First-principles data

Pd₁₂Cu₆Ga (space group No. 148), (011̄2) surface by r2SCAN meta-GGA -> work function 4.79 eV
Hf₂TcOs (space group No. 225), (211) surface by r2SCAN meta-GGA -> work function 3.81 eV
LaTe3 (space group Cmcm), (010) surface by rev-vdW-DF2 -> work function 5.25 eV; vs lab value: LaTe3 (Cmcm): work function = 4.7 eV (film, 20 nm, (010) face, Kelvin probe force microscopy immediately after exfoliation)
Zr₂Cr₄Si₅ (space group No. 72), (010) surface by r2SCAN meta-GGA -> work function 4.97 eV
Ta3Ru4Cu (space group Pmmm), (111) surface by r2SCAN meta-GGA -> work function 4.41 eV
SrCoAl4 (space group Pmma), (102) surface, no spin by r2SCAN meta-GGA -> work function 3.49 eV
TmPd6Bi (space group Fm-3m), (110) surface by r2SCAN meta-GGA -> work function 4.20 eV
SrSc₂Pt₃ (space group No. 62), (201) surface by r2SCAN meta-GGA -> work function 2.53 eV
NaLi6Au5 (space group Immm), (112) surface by r2SCAN meta-GGA -> work function 2.78 eV
Hf₄Ru₅In (space group No. 166), (112̄3) surface by r2SCAN meta-GGA -> work function 4.09 eV
α-Zr₅Si₄, (103) surface by r2SCAN meta-GGA -> work function 3.63 eV
Sc₇Co₂Te₂ (space group No. 44), (010) surface by r2SCAN meta-GGA -> work function 3.82 eV